Calculated properties

compound, space group, case, method, remark, result, experimental value
MnP4, I4/mmm, initial space group: Immm, PBEsol, not the ground state, density of states within about 0.2 eV of the Fermi energy 0.524 states/eV per atom; spin polarization near the Fermi level -9.04 %; maximum local spin moment 1.589 Bohr magnetons; ΔE (vs. I4/mmm phase) -0.15 meV/atom, -
ordered Cd0.5Zn0.5Te, R3m, -, PBEsol, -, density ρ 5.845 g/cm3; nearest-neighbor distance averaged over all atoms 2.670 angstrom; unit cell dimension a 4.421 angstrom; c-axis lattice parameter 21.80 angstrom; minimum nearest-neighbour distance for Cd 2.764 angstrom, -
NiAs-type BiNi, P63/mmc, -, PBE, -, density ρ 11.17 g/cm3; nearest-neighbor distance averaged over all atoms 2.687 angstrom; unit cell dimension a 4.183 angstrom; c-axis lattice parameter 5.250 angstrom; average nearest-neighbor distance at the 6-coordinate Bi site 2.749 angstrom, "a = 4.078, c = 5.371 Å (NiAs type)"
pyrochlore Ti2La2O7, -, (110)-plane biaxial strain: +1%, PET-MAD-S 1.6+D3(BJ) (machine-learned potential), -, V/N 12.9 Å3/atom, unstrained Ti2La2O7 (P21): volume 12.65 Å³/atom (diffraction)
tetragonal Ruddlesden–Popper Ni3La4O10, -, (001)-plane biaxial strain: +0.8%, PBEsol, -, density of states within about 0.4 eV of the Fermi energy 0.239 states/eV per atom; strain energy 1.069 meV/atom; ⟨σ∥⟩ (tension positive) 2.147 GPa, -
Cs2SeBr3I3, R3m, -, PBE, -, calculated band-gap energy 1.11 eV, -
ordered W0.5Mo1.5IrPt, Pmm2, uniaxial strain ε = +1.2% along [010], RPBE, -, density of states within about 0.2 eV of the Fermi energy 0.536 states/eV per atom, -
TaScO4, P21, (100)-plane biaxial strain: +4.5%, LDA, -, electron effective mass 1.44 m0, -